PBEsol gives BaSrTiO4 [I4mm] a lattice constant a of 3.933 Å, a lattice constant c of 12.92 Å, a density of 5.597 g/cm³, a mean distance to the nearest neighbour of 2.152 Å and a shortest distance between two atoms of 1.950 Å.
PBEsol predicts that As substituting for S (next to 6 Ge) in a sheet of Sc2Ge2S5 (20% As) has a lattice constant a of 3.697 Å, a height between the outermost atoms of 12.25 Å, a mean distance from the doped site to its 6 nearest neighbours of 2.639 Å and a change in area per atom of -1.529 %.
PET-OMat-S+D3(BJ) (machine-learned potential) gives Na substituting for Li in LiAlO2 [P41212] (1 in 8) a substitution energy of 1.03 eV.
PBEsol predicts that P_Co[0] in skutterudite cobalt triphosphide (32-atom simulation cell) has a mean outward shift of the defect site's first shell of neighbours of 0.140 Å and a largest shift of a host atom of 0.150 Å.
HSE06@PBE predicts that hafnium dioxide (100) [P4₂/nmc] (9.0 Å thick layer) has a calculated smallest direct gap of 4.891 eV. When bulk HfO2 (monoclinic, P21/c) is measured, the smallest direct gap is 5.61 eV (powder, 300 K, diffuse reflectance).
LDA gives WMo₂ (101̄0) [P3̄m1] (7.7 Å thick layer) a density of states within about 0.2 eV of the Fermi level of 0.895 states/eV per atom.
PBEsol gives HfTa₃Se₈ [Pmmm] a density of states within about 0.4 eV of the Fermi level of 0.480 states/eV per atom.
MACE-MPA-0 (machine-learned potential) predicts that CaF2-type cobalt disilicide (111) (9.3 Å thick layer) has a surface energy of 1.50 J/m2.